[r2SCAN] orthorhombic SnGe3Se3Te (#38), (100)-plane biaxial strain: -1%: V/N = 24.8 Å3/atom
[MACE-MPA-0 (machine-learned potential)] tetragonal GdBi2O4Cl (#123), (001)-plane biaxial strain: -3%: V/N = 17.0 Å3/atom; vs lab value: unstrained GdBi2O4Cl (P4/mmm): volume 16.75 Å³/atom (diffraction)
[PBEsol] monoclinic Cr-W compound Cr2W5 (#12), (010)-plane biaxial strain: +1.2%: electronic DOS in a window of about ±0.2 eV centered on the Fermi energy = 0.544 states/eV per atom, elastic strain energy = 7.189 meV/atom, average in-plane normal stress (+ tensile, − compressive) = 6.772 GPa
[r2SCAN] BaSr2Li4 (Immm): crystal density = 2.039 g/cc, nearest-neighbor distance averaged over all atoms = 3.355 angstrom, a-axis length = 4.650 angstrom, b-axis length = 5.241 angstrom, cell parameter along the c axis = 22.75 angstrom, average distance from the Li site to its first coordination shell = 3.098 angstrom
[PET-OMat-S (machine-learned potential)] hexagonal WC, +1.5% uniaxial strain parallel to [11-20]: V/N = 10.7 Å3/atom; vs lab value: unstrained WC (P-6m2): volume 10.32 Å³/atom (diffraction)
[PET-MAD-S 1.6 (machine-learned potential)] hexagonal SiGe (#187): V/N = 21.4 Å3/atom
[PET-OMat-S (machine-learned potential)] AuAg2Sn2 (Pmma): ΔHf = 0.00 eV per atom
[PET-OMat-S (machine-learned potential)] tetragonal HgPbSe (mercury lead selenide) (#129): V/N = 31.1 Å3/atom
[r2SCAN] trigonal Be4Zn2Se5Te (#156), (0001)-plane biaxial strain: +0.5%: elastic strain energy = 0.445 meV/atom, average in-plane normal stress (+ tensile, − compressive) = 0.777 GPa
[r2SCAN] orthorhombic PbS (lead sulfide) (#38): V/N = 30.6 Å3/atom; vs lab value: PbS (Fm-3m): volume 25.86 Å³/atom (120 K, diffraction)
[HSE06] HfCoSi (R-3m), on the lattice of VCoSi: theoretical band gap Eg = 0.00 eV
[HSE06] V3Cr3Sb2 (R32) (remark: doubtful: the average over energy may be far from the value at the Fermi level itself, and can even change the other way): electronic DOS in a window of about ±0.2 eV centered on the Fermi energy = 0.487 states/eV per atom
[LAK] orthorhombic TaNbO4 (tantalum niobium oxide) (#31), external pressure of 5 GPa: theoretical band gap Eg = 0.00 eV
[evGW0@r2SCAN] orthorhombic GeSi5 (#21): theoretical minimum vertical band gap = 1.167 eV
[r2SCAN] tetragonal Nb4Fe5Ge (niobium iron germanide) (#123): net magnetization = 0.78 μB/atom
[PET-OMat-S (machine-learned potential)] cubic CuCr4AlSe8 (copper chromium aluminum selenide) (#216), -2% uniaxial strain parallel to [110]: elastic strain energy = 2.369 meV/atom, tension-positive uniaxial stress = -1.806 GPa
[PBEsol] monoclinic Sc2Zr2Se3S3 (#6): B0 = 46 GPa
[HSE06+D3] monoclinic B2S2O9 (#5): theoretical minimum vertical band gap = 9.539 eV, direction-averaged hole mass mh (harmonic mean) = 2.658 m₀
[TM] monoclinic C26H12Cl4GaS14 (#11) (remark: doubtful: it includes the strain energy of another functional's geometry): ΔHf = -0.03 eV per atom
[HSE06] tetragonal Cs2SnH5F (#107): theoretical minimum vertical band gap = 3.497 eV, median optical transition energy = 9.182 eV
[PET-OMAD-S+D3(BJ) (machine-learned potential)] C20H8N2S4 (P21), at 4.5 GPa (remark: without LO-TO splitting): highest optical phonon frequency at Γ = 3188 cm^-1
[DD-r2SCANH] orthorhombic ZnMgSe2 (zinc magnesium selenide) (#26): theoretical band gap Eg = 3.48 eV
[PBEsol] orthorhombic Nb-W-Mo compound NbW5Mo (#42), (010)-plane biaxial strain: -1%: electronic DOS in a window of about ±0.2 eV centered on the Fermi energy = 0.423 states/eV per atom, elastic strain energy = 5.368 meV/atom, average in-plane normal stress (+ tensile, − compressive) = -5.492 GPa
[PBEsol] ScCu2Ni2In (P-4m2): V/N = 13.7 Å3/atom
[MACE-MPA-0 (machine-learned potential)] rhombohedral Zn2Hg3SSe4 (#160): stiffness matrix element C44 = 12.96 GPa, Poisson's ratio (Voigt–Reuss–Hill average) = 0.352, polycrystalline P-wave velocity = 3.110 km s⁻¹, polycrystalline transverse sound velocity = 1.486 km s⁻¹, Debye temperature from elastic constants = 165.6 K
[PBEsol] monoclinic AmI2 (americium iodide) (#14): lowest optical-branch frequency at the BZ center (negative for an imaginary mode) = 31.18 cm^-1
[HSE06] tetragonal Cs-Mg-Bi compound CsMg4Bi3 (#123) (remark: doubtful: it includes the strain energy of another functional's geometry): ΔHf = -0.48 eV per atom
[r2SCAN] LiP3O8 (C2/m): V/N = 11.1 Å3/atom
[HSE06] monoclinic Mo2Br7Cl (#8): max. atomic spin moment ms = 0.884 μB
[vdW-DF3-opt2] monoclinic Au-Ni-In compound Au3Ni4In2 (#12): electronic DOS in a window of about ±0.2 eV centered on the Fermi energy = 0.507 states/eV per atom
[PET-OMAD-S (machine-learned potential)] rhombohedral La-Pt-Pd compound La3PtPd8 (#166): ΔHf = -0.75 eV per atom
[r2SCAN] rhombohedral Sn4S2SeTe (#160), at the lattice parameters of Pb4S2SeTe: nearest-neighbor distance averaged over all atoms = 2.899 angstrom, mean bond length between the Sn site and its 6 nearest neighbours = 3.096 angstrom